MoTaS$_{4}$ (space group P$\bar{6}$m2, No. 187), neutral interstitial H, 24 atoms/cell by PBE+rVV10L → density of electronic states g(E) within roughly 0.4 eV on either side of the Fermi level 0.244 states/eV per atom
ScGaO$_{3}$ (space group C2/m, No. 12) by DFT (PBE) (remark: doubtful) → hole eff. mass (directional harmonic avg.) 1.512 m_0
Ge2SiC (space group P3m1), (11-20) surface, 7.0 Å film by PET-MAD-S 1.6 (machine-learned potential) → specific surface energy 0.7 J m⁻²
SnGeS$_{2}$ (space group Pmc2$_{1}$, No. 26), freestanding sheet, 1-layer by rev-vdW-DF2 → cleaving energy 0.5 J m⁻²
β-Si$_{3}$N$_{4}$, C replacing N (site 1 of 2), with 6.25% carbon by DFT (PBE) → total spin moment m$_{s}$ of the cell 1 Bohr magnetons, largest local magnetic moment (spin contribution) 0.545 Bohr magnetons
In$_{2}$GaAs$_{3}$ (space group P3m1, No. 156), Ge replacing Ga (site 1 of 2), 1 out of 6 by DFT (PBE) (remark: doubtful) → ΔE$_{sub}$ 0.9 eV
ScAlN2 (space group C2/m), neutral Sc vacancy, 32-atom cell by DFT (PBEsol) (remark: doubtful) → total spin moment m$_{s}$ of the cell 0.148 Bohr magnetons, largest local magnetic moment (spin contribution) 0.047 Bohr magnetons
δ-TiH2 (space group Fm-3m), (110) surface, 4.7 Å film by DFT (PBEsol) → E$_{vac}$ − E$_{F}$ 3.3 eV
3C-GaP, (110) face, 9.6 Å thick film by PET-MAD-S 1.6+D3(BJ) (machine-learned potential) → specific surface energy 1.1 J m⁻²; vs experiment: surface energy = 1.9 J/m² (zinc-blende, (110) face)
KTaO3 (space group R3m) by DFT (PBE) (remark: doubtful) → nearest-neighbor distance averaged over all atoms 2.149 Å, average distance d$_{avg}$ from Ta to the 3 nearest atoms 1.980 Å
BP (space group P63/mmc), sheet, 3 layers by rev-vdW-DF2 → E$_{vac}$ − E$_{CBM}$ 5.1 eV
α-BiB$_{3}$O$_{6}$, neutral O monovacancy (site 2 of 3), 30-atom supercell, referenced to the pure elements by DFT-LDA (remark: doubtful: it includes the strain energy of another functional's geometry) → energy of formation 4.9 eV
TiNiGe$_{2}$ (space group Pmn2$_{1}$, No. 31), (100) face, 3.9 Å thick film by DFT (PBEsol) → E$_{vac}$ − E$_{F}$ 4.5 eV
ScTaO$_{4}$ (space group Cmc2$_{1}$, No. 36) by DFT (r2SCAN) → average volume per atom 13 Å3/atom
NaLi$_{6}$Sc (space group R$\bar{3}$m, No. 166), Zn replacing Li (next to 4 Li, 1 Na and 3 Sc), 1 out of 24 by DFT-LDA → density of electronic states g(E) within roughly 0.4 eV on either side of the Fermi level 0.741 states/eV per atom
InAl2N3 (space group Cm), neutral Al vacancy (site 2 of 4), 36-atom cell by revTPSS → total spin moment m$_{s}$ of the cell 3 Bohr magnetons, largest local magnetic moment (spin contribution) 0.457 Bohr magnetons
YCrO$_{4}$ (space group I4$_{1}$/a, No. 88) by DFT (PBEsol) → density of electronic states g(E) within roughly 0.4 eV on either side of the Fermi level 0.353 states/eV per atom, spin polarization near the Fermi level 95.48 %, largest local magnetic moment (spin contribution) 0.748 Bohr magnetons
Ag$_{4}$In$_{2}$SnSb (space group Pmm2, No. 25), neutral Sb-on-Sn antisite defect, 32 atoms/cell by DFT (PBE) → density of electronic states g(E) within roughly 0.4 eV on either side of the Fermi level 0.369 states/eV per atom
hexagonal ZnSe, (10$\bar{1}$0) face, 3.4 Å thick film by DFT (PBEsol) → specific surface energy 0.3 J m⁻²; vs experiment: ZnSe (F-43m): surface energy = 0.6 J/m² ((110) face, fracture energy, fracture experiments)
BiYO$_{2}$Te (space group I4mm, No. 107) by DFT (PBE) → calculated widest band gap in the vicinity of the Fermi level 1.039 eV, calculated occupied-unoccupied gap 1.039 eV
BaZrTe$_{6}$ (space group Amm2, No. 38), neutral Te monovacancy (site 1 of 6), 32-atom supercell, referenced to the pure elements by PBE+D3(BJ) → energy of formation 0.3 eV
YNbO$_{4}$ (space group P2/c, No. 13), (001) face, 13.1 Å thick film by PBE0@PBE → calculated bandgap energy 6.1 eV; vs experiment: bulk YNbO4 (C2/c): band gap = 4.4 eV (transmittance)
Na$_{2}$GaAlO$_{4}$ (space group Pc, No. 7) by HSE06@PBE → calculated widest band gap in the vicinity of the Fermi level 5.027 eV, calculated occupied-unoccupied gap 5.027 eV
VB (space group Fm$\bar{3}$m, No. 225) by DFT (PBE) → length of lattice vector a 4.283 Å, D$_{calc}$ 5.220 g cm⁻³, nearest-neighbor distance averaged over all atoms 2.142 Å, minimum interatomic distance 2.142 Å; vs experiment: VB (CrB type, Cmcm): density = 5.44 g/cm³ (pycnometry)